| Compound | Symmetry | System | experiment | Method | Remark | Calculated band gap Eg [eV] |
|---|---|---|---|---|---|---|
| rhombohedral Sn3SSe5 | R3 | - | Sn3SSe5 (alloy, P-3m1): optical gap 1.41 eV (300 K, piezoreflectance) | WC | - | 0.37 |
| monoclinic HfTi3O8 | P2 | +3% biaxial strain in the (001) plane | - | r2SCANh | - | 3.90 |
| monoclinic K2TaNbO6 | Pm | +4.5% uniaxial strain along [001] | unstrained KTa0.5Nb0.5O3 (alloy): band gap 3.6 eV | DFT-PBE | - | 1.72 |
| wurtzite CdS | - | - | band gap 2.42 eV (wurtzite, at Γ) | SCAN | - | 1.55 |
| Tl6SiGeF14 | Cmmm | at 1.5 GPa | - | DFT-r2SCAN | - | 3.87 |
| hexagonal BiAlO3 | P63/mmc | on the lattice of InAlO3 | - | HSE06@PBE | - | 2.33 |
| tetragonal LiMnPO4 | I-4 | - | - | DFT-HSE06 | - | 4.93 |
| cubic RhAl3 | Pm-3m | +2% uniaxial strain along [111], other dimensions held | - | revTPSS | - | 0.00 |
| monoclinic In5GaP6 | Pm | on the lattice of In5GaAs6 | - | DFT-PBE | - | 0.00 |
| hexagonal SnC | P63mc | - | - | DFT-r2SCAN | - | 0.97 |
| Ba2PbHfO6 | P4/mmm | - | - | DFT-PBE | doubtful | 1.33 |
| orthorhombic PbSiGe2 | Pmm2 | +1.6% uniaxial strain along [100], other dimensions held | - | DFT-PBE | - | 0.00 |
| monoclinic InAl5As6 | Cm | - | - | GLLB-SC | - | 2.23 |
| tetragonal Cu2CdSnO4 | P4mm | - | - | DFT-r2SCAN | - | 0.00 |
| triclinic SiGeO4 | P1 | - | - | PBE0@PBE | - | 7.12 |
| SiO2 | P213 | - | SiO2 (phase not stated): band gap 9.0 eV (300 K) | PBE0@PBE | - | 8.17 |
| trigonal PbZnTe2 | P3m1 | on the lattice of PbCdTe2 | - | PBE+D3 | - | 0.61 |
| rhombohedral TiSn3S8 | R-3m | - | - | HSEsol | - | 1.28 |
| orthorhombic Ca2ZrGeO6 | Amm2 | - | - | optB86b-vdW | - | 3.00 |
| InGa4P4Sb | R3m | +1% uniaxial strain along [0001] | - | DFT-r2SCAN | doubtful: so small a gap may close between the k-points | 0.02 |
| Pd3Ru2PtSi3 | Amm2 | - | - | DFT (LDA) | - | 0.00 |
| cubic PbZrO3 | - | - | - | DFT-HSE06 | - | 3.46 |
| trigonal WSSe | P-3m1 | +2.4% uniaxial strain along [1-100], other dimensions held | WSSe (P3m1): optical gap 1.84 eV (film, 1 layer, photoluminescence band centre) | DFT (LDA) | - | 0.64 |
| trigonal Te | - | -4.5% uniaxial strain along [1-100] | unstrained Te (P3221): band gap 0.33 eV | DFT (LDA) | - | 0.00 |
| monoclinic GeSi2O6 | C2 | -1% biaxial strain in the (001) plane | - | HSE06@PBE | - | 6.72 |
| fluorite-type CoSi2 | Fm-3m | +4.5% shear strain between [110] and [001] | - | DFT-PBEsol | - | 0.00 |
| rhombohedral Ga3AlPAs3 | R3m | +2% biaxial strain in the (0001) plane, other dimensions held | - | DFT-PBEsol | - | 0.60 |
| BaPbPI | Pmm2 | at 0.5 GPa | - | DFT-PBE | doubtful: the gap is so narrow that the bands may be crossed or inverted | 0.08 |
| orthorhombic TaMo2 | Fmmm | +1.5% biaxial strain in the (001) plane | - | DFT (LDA) | - | 0.00 |
| Sn3MgO4 | - | atomically thin sheet, -0.75% biaxial strain in its plane | - | TPSS | - | 2.83 |
| CoNiBr4 | - | atomically thin sheet | - | DFT-r2SCAN | - | 1.27 |
| tetragonal CuS | P42/mmc | - | - | SCAN | - | 0.00 |